Computed values

crystal; space group; case; experiment; method; remark; theoretical band gap [eV]
tetragonal TaRu; -; -; -; RPBE; -; 0.00
B3 ZnO; -; -; band gap = 3.27 eV (zinc blende); HSE06; -; 2.29
YScInN3; C2/m; at 4 GPa; -; r²SCAN; -; 1.53
In2Al2As3P; Amm2; -; -; PBEsol+D3(BJ); -; 0.92
W4Se5Te3; P3m1; -1% uniaxial strain along [1-100]; -; HSE06; -; 1.05
In2SeS; R3m; +2.25% biaxial strain in the (0001) plane; -; HSE06@PBE; -; 0.36
IrCuCd4Al2; R3m; -; -; PBE; -; 0.00
PbBr2; P42/mnm; -; PbBr2 (Pnma): optical gap = 3.97 eV (8 K, polarized reflectance); r²SCAN; -; 2.97
MgCaCl2Br2; Cm; -; -; HSE06@PBE; -; 5.78
InTe; R3m; on the lattice of InSe; unstrained InTe (tetragonal TlSe-type, I4/mcm): band gap = 0.4 eV (77 K, scanning tunnelling spectroscopy); PBE+D3; -; 0.00
InGa2PAs2; Imm2; (001) biaxial strain, ε = -1%; -; HSE06@PBE; -; 1.11
ScLaBiFeO6; R3; -; -; PBE; not the ground state; 0.96